NaLiCu2O4 (space group #2), biaxially strained by +1.5% in the (010) plane
functional: DFT (PBE)
lattice parameter a: 3.492 Å
unit cell dimension b: 5.124 Å
cell parameter along the c axis: 5.326 Å
ρ: 4.083 g cm⁻³
nearest-neighbor distance averaged over all atoms: 1.954 Å
d_min(Li–first shell): 2.150 Å

HfZr2TiO8 (space group #82)
functional: DFT (PBEsol)
lattice parameter a: 5.014 Å
cell parameter along the c axis: 10.36 Å
ρ: 6.842 g cm⁻³
nearest-neighbor distance averaged over all atoms: 1.977 Å
d_min(Hf–first shell): 2.044 Å
longest Hf–X distance (X = first-shell neighbor): 2.044 Å

B20 ruthenium monosilicide, +1.5% uniaxial strain parallel to [111]
functional: DFT (PBEsol)
calculated bandgap energy: 0.20 eV
observed: unstrained RuSi (P213): band gap = 0.31 eV (activated resistivity)

Ta2NbCN2 (space group #44)
functional: PET-OMat-S (machine-learned potential)
bulk elastic modulus: 292 GPa

Cd2SeTe (space group P3m1), +1.5% biaxial strain in the (0001) plane
functional: SevenNet-l3i5 (machine-learned potential)
remark: without LO-TO splitting
highest Γ-point phonon frequency: 161 cm⁻¹

SnGe4SSe4 (space group #12), biaxially strained by +1.5% in the (001) plane
functional: DFT (PBEsol)
lattice parameter a: 13.31 Å
unit cell dimension b: 4.011 Å
cell parameter along the c axis: 9.619 Å
ρ: 5.625 g cm⁻³
nearest-neighbor distance averaged over all atoms: 2.741 Å
d_min(Sn–first shell): 2.876 Å

Li2TaSbO6 (space group #146)
functional: vdW-DF
remark: doubtful
harmonic average of the effective mass of holes over crystal directions: 2.381 m_0

GaAlAs2 (space group #160), biaxially strained by -1.6% in the (0001) plane
functional: DFT (PBEsol)
volume per atom: 22.3 Å^3/atom